Simulation summary

Formula	Space group	Case	Method	Remark	Highest zone-center phonon frequency [cm⁻¹]	observed
In₂SbCl	#31	-	PBEsol	without LO-TO splitting	216	-
SrAl₂ZrO₆	#44	-	rigid-ion Morse (force field)	without LO-TO splitting	884	-
hcp Au	-	(112̄0) in-plane biaxial strain of -0.8%	PBE+D3	without LO-TO splitting	152	-
SiGe	R-3m	-	LDA	without LO-TO splitting	479	Si0.5Ge0.5 (diamond-type random alloy, Fd-3m): highest zone-centre phonon = 490 cm⁻¹ (film, 300 K, Raman scattering)
FeCo₃Pt₂	#156	-	PET-OMat-S (machine-learned potential)	without LO-TO splitting	277	-
2H-AlN	-	(0001) in-plane biaxial strain of +2%	PBE	without LO-TO splitting	693	AlN (F-43m): highest zone-centre phonon = 646 cm⁻¹ (film, infrared spectroscopic ellipsometry)
CdCuSn₂O₆	#146	-	PBE	without LO-TO splitting	557	-
L12 Fe₃Pt	-	(001) in-plane biaxial strain of +2%	PBE	without LO-TO splitting	271	-